Calculated properties

compound & symmetry & system & expt. & functional & result \\
\hline
SnGeSi$_2$O$_8$ & Immm, no. 71 & at 12 GPa & - & PBEsol & a-axis lattice constant 5.696 Å; b-axis length 6.055 Å; c 6.196 Å; ρ 5.835 g/cm^3; average nearest-neighbor distance 1.800 Å; minimum distance from O to its nearest neighbors 1.750 Å \\
MoReSe$_4$ & - & 2D form & - & PBE & a-axis lattice constant 3.245 Å; b-axis length 5.779 Å; average nearest-neighbor distance 2.523 Å; height difference Δz between the highest and lowest atoms 3.578 Å; minimum distance from Mo to its nearest neighbors 2.542 Å; longest Mo–X distance (X = first-shell neighbor) 2.606 Å \\
Mo3Nb3Al2C4 & P-3m1 & - & - & PBE & a-axis lattice constant 3.081 Å; c 18.91 Å; ρ 7.140 g/cm^3; average nearest-neighbor distance 2.262 Å; minimum distance from Al to its nearest neighbors 2.801 Å; longest Al–X distance (X = first-shell neighbor) 3.081 Å \\
Heusler FeCo$_2$In & - & at 3 GPa & FeCo2In (Fm-3m) at ambient pressure: a = 5.716 Å (diffraction) & PBEsol & a-axis lattice constant 5.852 Å; ρ 9.562 g/cm^3; average nearest-neighbor distance 2.534 Å; minimum distance from In to its nearest neighbors 2.534 Å; longest In–X distance (X = first-shell neighbor) 2.534 Å; volume change -1.545 % \\
cubic HfO2 & Fm-3m & - & a = 5.11 Å (cubic), density 10.3 g/cm³ (fluorite, high-temperature phase) & PBE & a-axis lattice constant 5.079 Å; ρ 10.67 g/cm^3; average nearest-neighbor distance 2.199 Å; shortest interatomic distance involving Hf 2.199 Å \\
GaBNAs & Pmm2, no. 25 & - & - & PBEsol & a-axis lattice constant 2.585 Å; b-axis length 3.485 Å; c 5.946 Å; ρ 5.253 g/cm^3; average nearest-neighbor distance 1.822 Å \\
W$_2$SSe$_3$ & - & 2D form & - & PBEsol & a-axis lattice constant 3.240 Å; b-axis length 5.607 Å; average nearest-neighbor distance 2.461 Å; height difference Δz between the highest and lowest atoms 3.400 Å \\
In2CS & P3m1 & -1% biaxial strain in the (0001) plane & - & PBEsol & a-axis lattice constant 3.752 Å; c 6.653 Å; ρ 5.603 g/cm^3; average nearest-neighbor distance 2.261 Å; minimum distance from S to its nearest neighbors 2.538 Å; longest S–X distance (X = first-shell neighbor) 2.748 Å \\
YScAlN$_3$ & Imm2, no. 44 & - & - & PBEsol & a-axis lattice constant 3.142 Å; b-axis length 4.630 Å; c 9.442 Å; ρ 4.905 g/cm^3; average nearest-neighbor distance 2.153 Å; minimum distance from Y to its nearest neighbors 2.297 Å \\
Mo3ReS8 & Pm & +0.8% biaxial strain parallel to (001) & - & PBE+D3(BJ) & a-axis lattice constant 5.507 Å; b-axis length 3.163 Å; c 12.06 Å; ρ 5.844 g/cm^3; average nearest-neighbor distance 2.394 Å; minimum distance from Mo to its nearest neighbors 2.399 Å \\
V2WMoS8 & P-6m2 & - & - & PBE+D3(BJ) & a-axis lattice constant 3.145 Å; c 23.66 Å; ρ 5.229 g/cm^3; average nearest-neighbor distance 2.371 Å; minimum distance from W to its nearest neighbors 2.404 Å; longest W–X distance (X = first-shell neighbor) 2.404 Å \\
wurtzite GaN & P63mc & at 10 GPa & GaN (P63mc) at ambient pressure: a = 3.189, c = 5.185 Å (300 K), density 6.1 g/cm³ (298 K) & PBE & a-axis lattice constant 3.163 Å; c 5.154 Å; ρ 6.226 g/cm^3; average nearest-neighbor distance 1.934 Å; minimum distance from N to its nearest neighbors 1.934 Å; longest N–X distance (X = first-shell neighbor) 1.941 Å \\
ScIn$_3$Al$_2$N$_6$ & P3m1, no. 156 & +3% uniaxial strain along [0001] & - & PBEsol & a-axis lattice constant 3.357 Å; c 16.92 Å; ρ 5.306 g/cm^3; average nearest-neighbor distance 2.018 Å; minimum distance from In to its nearest neighbors 2.115 Å; longest In–X distance (X = first-shell neighbor) 2.221 Å \\
scandium orthoaluminate & R3c, no. 161 & +0.8% biaxial strain in the (0001) plane & unstrained ScAlO3 (perovskite, Pnma): density 4.28 g/cm³ & PBEsol & a-axis lattice constant 5.107 Å; c 13.09 Å; ρ 4.042 g/cm^3; average nearest-neighbor distance 1.922 Å; minimum distance from O to its nearest neighbors 1.886 Å; longest O–X distance (X = first-shell neighbor) 2.196 Å \\
MoGeSi & I4mm, no. 107 & +3% biaxial strain in the (001) plane & - & PBEsol & a-axis lattice constant 3.343 Å; c 7.923 Å; ρ 7.376 g/cm^3; average nearest-neighbor distance 2.605 Å; minimum distance from Si to its nearest neighbors 2.588 Å; longest Si–X distance (X = first-shell neighbor) 2.734 Å \\
orthorhombic TiNiSi & - & - & a = 6.139 Å (powder, Guinier X-ray diffraction, on the paper's own axes) & PBE & a-axis lattice constant 6.161 Å; b-axis length 3.666 Å; c 7.030 Å; ρ 5.633 g/cm^3; average nearest-neighbor distance 2.402 Å; minimum distance from Ti to its nearest neighbors 2.587 Å \\
InGaSSe & P3m1, no. 156 & -1.5% biaxial strain in the (0001) plane & - & PBE+D3(BJ) & a-axis lattice constant 3.760 Å; c 16.17 Å; ρ 4.958 g/cm^3; average nearest-neighbor distance 2.493 Å; minimum distance from Se to its nearest neighbors 2.478 Å; longest Se–X distance (X = first-shell neighbor) 2.601 Å \\
Zn$_6$GaBi & R$\bar{3}$m, no. 166 & - & - & PBE & a-axis lattice constant 4.322 Å; c 27.61 Å; ρ 7.484 g/cm^3; average nearest-neighbor distance 2.693 Å \\
WMoN2 & Pmm2 & +1% biaxial strain in the (010) plane & - & LDA & a-axis lattice constant 2.857 Å; b-axis length 2.812 Å; c 4.959 Å; ρ 12.83 g/cm^3; average nearest-neighbor distance 2.155 Å; minimum distance from N to its nearest neighbors 2.142 Å \\
SnReS3Se & P3m1 & - & - & PBE+D3(BJ) & a-axis lattice constant 3.438 Å; c 11.84 Å; ρ 6.576 g/cm^3; average nearest-neighbor distance 2.519 Å; minimum distance from Sn to its nearest neighbors 2.566 Å; longest Sn–X distance (X = first-shell neighbor) 2.695 Å \\
cubic perovskite lead metastannate & - & at 6 GPa & PbSnO3 (phase not stated) at ambient pressure: density 8.1 g/cm³ & PBEsol & a-axis lattice constant 4.029 Å; ρ 9.491 g/cm^3; average nearest-neighbor distance 2.182 Å; minimum distance from Sn to its nearest neighbors 2.015 Å; longest Sn–X distance (X = first-shell neighbor) 2.015 Å; volume change -3.336 % \\
KLi$_4$VO$_5$ & P$\bar{1}$, no. 2 & - & - & PBE+U & a-axis lattice constant 5.601 Å; b-axis length 5.872 Å; c 8.308 Å \\
La$_2$ZnTi$_3$O$_{10}$ & I$\bar{4}$m2, no. 119 & +1.6% biaxial strain in the (110) plane & - & PBE & a-axis lattice constant 3.850 Å; c 27.84 Å; ρ 5.207 g/cm^3; average nearest-neighbor distance 1.999 Å; minimum distance from O to its nearest neighbors 1.810 Å; longest O–X distance (X = first-shell neighbor) 1.985 Å \\
In$_2$GaSe$_3$ & - & 2D form, +1% uniaxial strain along a shortest lattice vector & - & PBEsol & a-axis lattice constant 3.948 Å; b-axis length 20.30 Å; average nearest-neighbor distance 2.554 Å; height difference Δz between the highest and lowest atoms 5.504 Å; minimum distance from Ga to its nearest neighbors 2.457 Å; longest Ga–X distance (X = first-shell neighbor) 2.500 Å \\
w-indium(III) nitride & - & - & a = 3.53, c = 5.69 Å, density 6.916 g/cm³ (wurtzite, X-ray density) & PBEsol & a-axis lattice constant 3.539 Å; c 5.716 Å; ρ 6.901 g/cm^3; average nearest-neighbor distance 2.157 Å; minimum distance from In to its nearest neighbors 2.157 Å; longest In–X distance (X = first-shell neighbor) 2.166 Å \\
SiGe3C4 & P-43m & +1.5% biaxial strain in the (111) plane & - & PBEsol & a-axis lattice constant 4.551 Å; ρ 5.179 g/cm^3; average nearest-neighbor distance 1.937 Å; minimum distance from C to its nearest neighbors 1.903 Å; longest C–X distance (X = first-shell neighbor) 1.995 Å; out-of-plane strain normal to (111) -0.368 % \\
GaAlBN$_3$ & P3m1, no. 156 & - & - & PBE & a-axis lattice constant 2.995 Å; c 7.324 Å; ρ 4.365 g/cm^3; average nearest-neighbor distance 1.739 Å \\
HfTiSi$_2$ & Pmc2$_1$, no. 26 & +1% biaxial strain in the (001) plane & - & PBE & a-axis lattice constant 3.757 Å; b-axis length 5.196 Å; c 6.697 Å; ρ 7.178 g/cm^3; average nearest-neighbor distance 2.553 Å; minimum distance from Ti to its nearest neighbors 2.658 Å \\
ZrTaSiGe & Pmm2, no. 25 & at 8 GPa & - & PBE & a-axis lattice constant 3.716 Å; b-axis length 7.598 Å; c 4.704 Å; ρ 9.322 g/cm^3; average nearest-neighbor distance 2.640 Å; minimum distance from Si to its nearest neighbors 2.613 Å \\
Ni$_2$InSb & Pmn2$_1$, no. 31 & -1% uniaxial strain along [100] & - & PBE & a-axis lattice constant 3.761 Å; b-axis length 6.055 Å; c 6.026 Å; ρ 8.567 g/cm^3; average nearest-neighbor distance 2.562 Å; minimum distance from Sb to its nearest neighbors 2.493 Å \\
copper gallium disulfide & Fdd2, no. 43 & - & CuGaS2 (I-42d): density 4.45 g/cm³ (single crystal) & r2SCAN & a-axis lattice constant 7.519 Å; b-axis length 7.526 Å; c 10.51 Å; ρ 4.407 g/cm^3; average nearest-neighbor distance 2.293 Å \\
NiBr2 & R-3m & - & a = 3.708 Å (CdCl2 type), density 5.098 g/cm³ (300 K) & rev-vdW-DF2 & a-axis lattice constant 3.646 Å; c 18.14 Å; ρ 5.213 g/cm^3; average nearest-neighbor distance 2.532 Å \\